DFT results

When Pd$_2$FeNiO$_4$ (C2/m) is calculated with PET-OMat-S (machine-learned potential), the volume is 11.6 Å³/atom.

We ran DFT-PBE on BaSrHfNbO6 (F-43m) and found that its volume is 14.2 Å³/atom.

We ran DFT (LDA) on thortveitite-type Zn$_2$V$_2$O$_7$ (-1.2% [100] uniaxial strain) and found that its volume is 11.6 Å³/atom. Experiment gives unstrained Zn2V2O7 (C2/m) a volume of 12.71 Å³/atom (diffraction).

When Co$_2$Si (P6$_3$/mmc) (under an applied pressure of 6 GPa) is calculated with MACE-MPA-0 (machine-learned potential), the volume is 10.6 Å³/atom. In the lab, Co2Si (Pnma) at ambient pressure shows a volume of 10.89 Å³/atom (diffraction).